Experiment gives TiF3 (R-3c) a volume of 14.53 Å³/atom (diffraction). According to optB88-vdW, rhombohedral TiF3 (R-3c) has a V/N of 14.3 Å³/atom. At the PBE+U level, WCl4 (No. 12) shows a V/N of 31.6 Å³/atom.